scheelite-type KReO4: theory against experiment

### Formation energy
| source | value | notes |
|---|---|---|
| experiment | -1097 kJ/mol, or -1.8949 eV/atom | formation enthalpy, 298 K |
| experiment | -1104 kJ/mol, or -1.907 eV/atom | formation enthalpy, 298 K |
| experiment | -264.02 kcal/mol, or -1.9082 eV/atom | formation enthalpy, 298 K |
| experiment | -263 kcal/mol, or -1.9 eV/atom | formation enthalpy |
| r2SCAN+rVV10 | -2.063 eV/atom | calculated |
| r2SCAN meta-GGA | -2.054 eV/atom | calculated |
| HSE06 hybrid DFT | -1.873 eV/atom | calculated |
| DFT (PBE) | -1.947 eV/atom | calculated |
| the RPA on formation and cohesion (on r2SCAN's orbitals) | -1.96 eV/atom | calculated |

### Density
| source | value | notes |
|---|---|---|
| experiment | 4.68 g/cm³ | tetragonal |
| HSE06 hybrid DFT | 4.5 g/cm³ | calculated |
| r2SCAN+rVV10 | 4.91 g/cm³ | calculated |
| DFT (PBE) | 4.36 g/cm³ | calculated |
| r2SCAN meta-GGA | 4.73 g/cm³ | calculated |

### Lattice constant c
| source | value | notes |
|---|---|---|
| experiment | 12.699 Å | 295 K, neutron powder diffraction |
| experiment | 12.677 Å | diffraction |
| r2SCAN meta-GGA | 12.51 Å | calculated |